{"compound": "Al₂FeMnSn₂", "space_group": "P4̄m2", "system": "(001)-plane biaxial strain: -3.6%, cell clamped out of plane", "method": "LDA", "DOS near E_F (about ±0.2 eV) [states/eV per atom]": 0.745, "DOS spin polarization near E_F [%]": -61.70, "largest single-site spin moment (m_max) [Bohr magnetons]": 1.783}
{"compound": "GaInSeTe", "space_group": "P6̄m2", "method": "LDA", "volume [Å³ per atom]": 28.9}
{"compound": "rock-salt VH", "space_group": "Fm-3m", "method": "PBEsol", "density [g/cm^3]": 5.803, "avg. NN distance r_NN [Å]": 1.952, "a-axis lattice constant [Å]": 3.903, "mean H-site bond distance (CN = 6) [Å]": 1.952, "measured": "VH (phase not stated): density 5.4 g/cm³"}
{"compound": "ordered Ge₀.₅Si₀.₅O₂", "space_group": "P2₁", "method": "PBEsol", "a-axis lattice constant [Å]": 4.975, "b lattice parameter [Å]": 5.012, "c-axis length [Å]": 7.020, "density [g/cm^3]": 3.125, "β (conventional cell) [degrees]": 90.22}
{"compound": "MgO₆Sr₂W", "space_group": "I4/m", "method": "PBE", "calculated energy band gap [eV]": 3.13, "measured": "optical gap 3.6 eV (at room temperature, from the onset of optical absorption)"}
{"compound": "wurtzite GaP", "space_group": "P6₃mc", "method": "PBE", "hole conductivity effective mass (directional harmonic mean) [m₀]": 0.244, "measured": "GaP (F-43m): hole mass 0.67 m_e (300 K)"}
{"compound": "CoNbO₄", "space_group": "C2/m", "method": "r2SCAN", "net spin moment [μB per atom]": 0.00}
{"compound": "Na₂NbO₆Ta", "space_group": "Pm", "method": "MACE-MPA-0+D3(BJ) (machine-learned potential)", "remark": "doubtful; without LO-TO splitting", "maximum zone-center phonon frequency (no LO-TO splitting) [1/cm]": 902}
{"compound": "cubic BaZrO3", "space_group": "Pm-3m", "system": "+3% biaxial strain in the (001) plane, other dimensions held", "method": "PBE", "CBM effective mass [m₀]": 0.53}
{"compound": "demicheleite-(I) (BiSI)", "space_group": "Pnma", "system": "-1.5% uniaxial strain along [100]", "method": "r2SCAN+rVV10", "hole conductivity effective mass (directional harmonic mean) [m₀]": 1.374, "E_strained − E_unstrained [meV atom⁻¹]": 0.764, "uniaxial tensile stress (negative in compression) [GPa]": -0.480}
{"compound": "Se5S", "space_group": "P1", "system": "+1% uniaxial strain along [001]", "method": "PET-OMat-S+D3(BJ) (machine-learned potential)", "volume [Å³ per atom]": 25.0}
{"compound": "Al₂NbRu₄Ti", "space_group": "P4/mmm", "method": "PBEsol", "DOS near E_F (about ±0.2 eV) [states/eV per atom]": 0.567}
{"compound": "Al₃AsSb₂", "space_group": "Imm2", "method": "PBEsol", "density [g/cm^3]": 4.086, "avg. NN distance r_NN [Å]": 2.536, "a-axis lattice constant [Å]": 4.250, "b lattice parameter [Å]": 12.74, "c-axis length [Å]": 5.995, "mean Al-site bond distance (CN = 4) [Å]": 2.602}
{"compound": "In₂N₃Sc", "space_group": "P3m1", "method": "PBEsol", "volume [Å³ per atom]": 15.1}
{"compound": "ordered Cs₀.₅K₀.₅Cl", "space_group": "R3̄m", "system": "at 6 GPa", "method": "PBEsol", "volume [Å³ per atom]": 28.5}
{"compound": "ordered RuGe₀.₇₅Si₀.₂₅", "space_group": "R3", "method": "r2SCAN", "remark": "doubtful: it includes the strain energy of another functional's geometry", "E_f [eV per atom]": -0.35}
{"compound": "MoS₄Ta", "space_group": "P6̄m2", "system": "(0001)-plane biaxial strain: +2.4%", "method": "vdW-DF-cx", "calculated energy band gap [eV]": 0.00}
{"compound": "simple cubic Sn", "method": "r2SCAN", "Poisson's ratio (Voigt–Reuss–Hill average)": 0.347, "measured": "Sn (tetragonal, I41/amd): Poisson's ratio 0.33 (298 K)"}
{"compound": "Ge₂O₇SnZn", "space_group": "C2", "method": "MACE-MPA-0 (machine-learned potential)", "E_f [eV per atom]": -1.75}
{"compound": "B₂InP₃", "space_group": "R3", "method": "HSE06@PBE", "calculated direct gap E_g,dir [eV]": 1.437}
{"compound": "D022 HfAl3", "space_group": "I4/mmm", "method": "vdW-DF-cx", "E_f [eV per atom]": -0.39}
{"compound": "B2 YAu", "space_group": "Pm-3m", "system": "on the lattice of YZn", "method": "r2SCAN", "DOS near E_F (about ±0.2 eV) [states/eV per atom]": 0.521, "mean Fermi velocity ⟨v_F⟩ [10⁵ m/s]": 6.844}
{"compound": "Cd₂HgS₂Se", "space_group": "P3m1", "method": "PBE+D3(BJ)", "remark": "without LO-TO splitting", "maximum zone-center phonon frequency (no LO-TO splitting) [1/cm]": 287}
{"compound": "Se₂Ti", "system": "two-dimensional (2D) nanosheet", "method": "r2SCAN+rVV10", "work function φ [eV]": 5.41}
{"compound": "vacancy-ordered double perovskite Cl₆HfK₂", "method": "PBE", "Poisson's ratio (Voigt–Reuss–Hill average)": 0.286, "longitudinal wave speed c_L in a polycrystal [km s⁻¹]": 2.564, "polycrystalline transverse sound velocity [km s⁻¹]": 1.404, "θ_D from elastic constants [K]": 150.6}
{"compound": "GeHfN₈Si₄", "space_group": "I4̄", "method": "PBEsol", "CBM effective mass [m₀]": 0.52}
{"compound": "BrCo₂P", "space_group": "P6̄m2", "system": "(0001)-plane biaxial strain: -0.5%", "method": "r2SCAN", "volume [Å³ per atom]": 14.1}
{"compound": "AsIMo", "space_group": "Pnma", "system": "at 4 GPa", "method": "r2SCAN+rVV10", "DOS near E_F (about ±0.4 eV) [states/eV per atom]": 0.491}
{"compound": "HfTa", "space_group": "I4₁/amd", "method": "PBEsol", "DOS near E_F (about ±0.4 eV) [states/eV per atom]": 1.577}
{"compound": "CaCdO₄Zn₂", "space_group": "Amm2", "system": "(010)-plane biaxial strain: +3%", "method": "PBEsol", "CBM effective mass [m₀]": 0.19}
{"compound": "Na2AuInP2", "space_group": "P-4m2", "method": "MS2", "volume [Å³ per atom]": 20.8}
{"compound": "InTe", "system": "two-dimensional (2D) nanosheet", "method": "PBE", "CBM depth below vacuum [eV]": 4.03}